{"formula": "orthorhombic intermetallic RuPt3", "sg": "Pmmm, #47", "case": "in the unit cell of RuIr3", "xc": "BEEF-vdW", "remark": "doubtful", "mean Fermi velocity [10⁵ m/s]": 3.374}
{"formula": "monoclinic chromium tantalum carbide Cr2Ta2C3", "sg": "C2/m, #12", "xc": "HISS", "volume [Å³ per atom]": 10.6}
{"formula": "chalcopyrite BeGeN2", "case": "ε_biax = +0.8% in the (100) plane", "xc": "PET-MAD-S 1.6 (machine-learned potential)", "volume [Å³ per atom]": 9.3}
{"formula": "γ′-Ni3Al", "sg": "Pm-3m", "case": "+0.8% biaxial strain in the (001) plane", "xc": "r2SCAN meta-GGA", "remark": "without LO-TO splitting", "highest zone-center phonon [cm⁻¹]": 344}
{"formula": "orthorhombic intermetallic TiMoRu2", "sg": "Cmcm, #63", "xc": "DFT (PBEsol)", "bulk modulus [GPa]": 262}
{"formula": "tetragonal intermetallic MnAl", "sg": "P4/mmm, #123", "xc": "WC", "magnetic moment [μB per atom]": 0.91}
{"formula": "tetragonal AgAuZnGeTe4", "sg": "I-4, #82", "xc": "DFT-LDA", "volume [Å³ per atom]": 28.4}
{"formula": "LaAu2ZnGa", "sg": "F222", "xc": "mBEEF", "density of states within about 0.4 eV of the Fermi level [states/eV per atom]": 0.569}
{"formula": "orthorhombic Sb2Se3", "case": "ε_biax = -1% in the (010) plane", "xc": "evGW0@r2SCAN", "computed band gap [eV]": 1.35, "experiment": "unstrained Sb2Se3 (orthorhombic, Pnma): band gap 1.2 eV (0 K, approximate)"}
{"formula": "trigonal intermetallic CaMg2Bi2", "sg": "P-3m1, #164", "xc": "DFT-LDA", "volume [Å³ per atom]": 28.6, "experiment": "volume 29.57 Å³/atom (173 K, diffraction)"}
{"formula": "orthorhombic Ag2FeSiS4", "sg": "Fmm2, #42", "xc": "PBEsol+SOC", "magnetic moment [μB per atom]": 0.00}
{"formula": "hexagonal cesium lithium sulfide CsLiS", "sg": "P-6m2, #187", "xc": "DFT-LDA", "volume [Å³ per atom]": 25.5}
{"formula": "orthorhombic intermetallic CrRu5", "sg": "Cmmm, #65", "xc": "PET-OMat-S (machine-learned potential)", "shear modulus (Hill average) [GPa]": 133.1, "Young's modulus (Hill average) [GPa]": 342.7, "Poisson's ratio (Hill average)": 0.288, "longitudinal speed of sound in a polycrystal [km/s]": 6.258, "transverse speed of sound in a polycrystal [km/s]": 3.417, "elastic Debye temperature [K]": 476.1}
{"formula": "Ruddlesden-Popper Ba2SnO4", "sg": "I4/mmm", "case": "-1% uniaxial strain along [001]", "xc": "mBEEF", "energy relative to the unstrained cell [meV/atom]": 0.455, "uniaxial stress, positive in tension [GPa]": -1.514}
{"formula": "orthorhombic intermetallic PdNi5", "sg": "Cmmm, #65", "xc": "DFT (PBEsol)", "longitudinal speed of sound in a polycrystal [km/s]": 5.973, "transverse speed of sound in a polycrystal [km/s]": 3.154, "elastic Debye temperature [K]": 469.8}
{"formula": "cubic rubidium potassium bromide RbKBr2", "sg": "Fm-3m, #225", "xc": "DFT-LDA", "remark": "without LO-TO splitting", "highest zone-center phonon [cm⁻¹]": 96}
{"formula": "tetragonal strontium copper cobalt silicide Sr2CuCoSi2", "sg": "P-4m2, #115", "xc": "DFT (PBEsol)", "elastic constant C13 [GPa]": 20.34, "elastic constant C33 [GPa]": 22.75, "elastic constant C44 [GPa]": 21.69, "largest spin moment on one atom [μB]": 0.256, "Poisson's ratio (Hill average)": 0.195, "longitudinal speed of sound in a polycrystal [km/s]": 3.617}
{"formula": "monoclinic H4CuO2Br2", "sg": "C2/m, #12", "xc": "DFT (PBEsol)", "remark": "not the ground state", "formation energy [eV per atom]": -0.82}
{"formula": "triclinic H2InI5", "sg": "P1, #1", "xc": "MACE-MPA-0+D3(BJ) (machine-learned potential)", "lowest optical phonon at the zone centre (negative if imaginary) [cm⁻¹]": 26.23}
{"formula": "K2Mg2SbP", "sg": "P4mm", "case": "1 + 1 superlattice", "xc": "PET-OMAD-S (machine-learned potential)", "elastic Debye temperature [K]": 268.0}
{"formula": "rhombohedral GaAl4As3Sb2", "sg": "R3m, #160", "xc": "PET-OMat-S (machine-learned potential)", "formation energy [eV per atom]": -0.30}
{"formula": "tetragonal cadmium copper zinc oxide Cd2CuZnO4", "sg": "P-42m, #111", "xc": "HSE06 hybrid DFT", "formation energy [eV per atom]": -0.98}
{"formula": "orthorhombic perovskite YInO3", "case": "at a pressure of 4.5 GPa", "xc": "HSE06 hybrid DFT", "volume [Å³ per atom]": 12.5, "experiment": "YInO3 (P63cm) at ambient pressure: volume 13.86 Å³/atom (diffraction)"}
{"formula": "tetragonal AgCuZnTiSe4", "sg": "I-4, #82", "xc": "GW (G0W0@HSE06)", "computed band gap [eV]": 1.67}